compound; space group; system; method; remark; result; lab value
Ag-Ni-Sn compound Ag5NiSn2; Pmmn; -; DFT (PBEsol); -; density of states N(E) averaged over approximately EF ± 0.4 eV 0.388 states/eV per atom; -
ordered ZnSe0.5Te0.5; P3m1; -; WC; -; electron effective mass m* 0.06 m0; -
spinel CdY2Se4; -; -; HSE06 hybrid DFT; -; computed energy band gap 1.52 eV; -
Ti2SnGeO8; Cmm2; -; DFT (PBEsol); -; formation enthalpy -2.42 eV atom⁻¹; -
MgSnN2 (magnesium tin nitride); R3m; -; r2SCAN meta-GGA; doubtful: so small a gap may close between the k-points; computed energy band gap 0.03 eV; MgSnN2 (alloy, Fm-3m): band gap 2.3 eV
Hf6CN5; C2/m; -; r2SCAN meta-GGA; -; density of states N(E) averaged over approximately EF ± 0.4 eV 0.249 states/eV per atom; -
PbGeO2; Cmc21; -; MACE-MPA-0 (machine-learned potential); -; average volume per atom 17.6 A^3/atom; -
Pd-Cu compound Pd3Cu; Cmmm; -; PET-OMat-S (machine-learned potential); without LO-TO splitting; highest-frequency Γ mode without LO–TO splitting 241 1/cm; -
Au-Ag-Cu compound AuAg2Cu3; Fmm2; -; DFT (PBE); -; formation enthalpy 0.29 eV atom⁻¹; -
cubic PdSe2; -; -; rVV10; -; average volume per atom 21.2 A^3/atom; PdSe2 (Pbca): volume 21.20 Å³/atom (diffraction)
moissanite-6H (SiC); -; initially P63mc; DFT (PBE); -; energy difference ΔE with respect to the Pmma phase -772.8 meV per atom; -
BaSrRu2O6 (barium strontium ruthenium oxide); Imm2; -; AM05; -; formation enthalpy -1.88 eV atom⁻¹; -